DFT results

EuY2Te4 (R-3m) by GGA-PBE => calculated least direct gap 0.18 eV
KLaSiS4 (P21) by HSEsol => calculated least direct gap 3.67 eV, density 3.11 g/cm³, energy above competing phases -44 meV/atom [observed: KLaSiS4 (monoclinic): density 3.127 g/cm³ (single crystal, from X-ray cell)]
TlInP2Se6 (P-1) by HSE => calculated least direct gap 2.43 eV
CaLaAlO4 (I4mm) by r²SCAN => calculated least direct gap 3.89 eV
CsInCl2F2 (P4/mmm) by HSE => calculated least direct gap 5.00 eV, density 3.83 g/cm³, energy above competing phases 5 meV/atom
Cs2Se (Fm-3m) by HSE => calculated least direct gap 3.17 eV, density 3.80 g/cm³ [observed: Cs2Se (phase not stated): density 4.39 g/cm³ (pycnometric)]
Na5GdO4 (Pmmn) by r²SCAN => calculated least direct gap 2.81 eV
Na2Al3AsTe4 (P1) by HSEsol => calculated least direct gap 2.54 eV, density 3.86 g/cm³
Sc2ClF5 (C2/m) by r2SCAN+rVV10 => calculated least direct gap 4.97 eV
Au3I2Cl (Cmme) by HSE => calculated least direct gap 2.56 eV
CsLa2Br4Cl (I4/mcm) by HSE => calculated least direct gap 0.84 eV
ZnSiSb2 (I-42d) by HSE => calculated least direct gap 1.29 eV, density 5.07 g/cm³, energy above competing phases 44 meV/atom
layered lithium chromium oxide by HSE => calculated least direct gap 5.03 eV, density 4.35 g/cm³
Ca2CrN3 (P-1) by HSE => calculated least direct gap 2.14 eV
Al3BO6 (Pmn2_1) by r²SCAN => calculated least direct gap 6.68 eV
thallium nitrite (P3_121) by HSE => calculated least direct gap 2.85 eV
KCa(CO3)F (P-6m2) by HSE => calculated least direct gap 6.09 eV, density 2.59 g/cm³, energy above competing phases -7 meV/atom
SrPb3F8 (Pm) by PBE0 => calculated least direct gap 6.71 eV, density 7.41 g/cm³, energy above competing phases 27 meV/atom
K2TlLu3O6 (C2/m) by HSE => calculated least direct gap 4.16 eV, calculated band gap with spin-orbit coupling 3.62 eV, density 7.95 g/cm³, energy above competing phases 45 meV/atom
LuSF (P4/nmm) by HSE => calculated least direct gap 2.33 eV
Cs2NaInF6 double perovskite by HSE => calculated least direct gap 7.78 eV, density 4.76 g/cm³, energy above competing phases -45 meV/atom [observed: density 4.87 g/cm³ (K2NaCrF6 type, X-ray density)]
NaAlO2 (I-42d) by HSE => calculated least direct gap 6.07 eV
LiSbS2 (Pmm2) by r²SCAN => calculated least direct gap 1.07 eV
CoFe4O8 (R3m) by r2SCAN+U => calculated least direct gap 0.60 eV
Ba2PrNbO6 (R-3) by r²SCAN (remark: 4f levels left out) => calculated least direct gap 3.64 eV
ordered Cs0.5Na0.5LaO2 (Pm) by HSE => calculated least direct gap 4.29 eV
La2LuAlO6 (C2/m) by HSE => calculated least direct gap 5.57 eV, density 7.51 g/cm³
NdCrO3 (Pnma) by HSE (remark: 4f levels left out) => calculated least direct gap 4.47 eV [observed: optical gap 3.1 eV (at room temperature, from a Tauc plot of absorption, on a polycrystal)]
CrIBr2 (P-1) by HSE => calculated least direct gap 2.51 eV
SrGe3Br6 (Cc) by HSE => calculated least direct gap 0.37 eV
Be2CrF6 (I4/m) by r2SCAN+U => calculated least direct gap 4.14 eV
Cu3InI6 (P-31m) by HSE => calculated least direct gap 1.50 eV